DFT results

compound  symmetry  case  functional  remark  result  experiment
HfZrO₄ (hafnium zirconate)  I4₁/a  -  PET-OMAD-S (machine-learned potential)  -  shear modulus (Hill average) 76.29 GPa; Young's modulus (Hill average) 200.8 GPa; highest zone-centre vibration of the computed cell 691.3 cm⁻¹; Poisson's ratio (Hill average) 0.316; longitudinal speed of sound in a polycrystal 5.809 km/s; transverse speed of sound in a polycrystal 3.012 km/s  -
CuAu-type copper indium disulfide  -  +3% biaxial strain in the (110) plane, other dimensions held  GGA-PBEsol  without LO-TO splitting  highest zone-center phonon 277 cm⁻¹  unstrained CuInS2 (I-42d): highest zone-centre phonon 328 cm⁻¹ (infrared spectroscopy)
La₂Ge₂Se  R3̄m  -  GAM  -  theoretical band gap 0.00 eV  -
Ti₄CN₃  P2/m  -  GGA-PBEsol  -  phonon-limited resistivity at 300 K 24.8 μΩ cm  -
SrHfO₃ (strontium hafnium oxide)  R3̄  -  r²SCAN  -  volume 14.8 Å³ per atom  -
Nb₆TaZn intermetallic  I4/mmm  -  GGA-PBEsol  without LO-TO splitting  highest zone-center phonon 221 cm⁻¹  -
In₂Ga₂As₃Sb  P3m1  -  SCAN  doubtful: it includes the strain energy of another functional's geometry  formation energy -0.23 eV per atom  -
rock-salt yttrium monoantimonide  -  -  vdW-DF-C09  -  density of states within about 0.4 eV of the Fermi level 0.147 states/eV per atom  -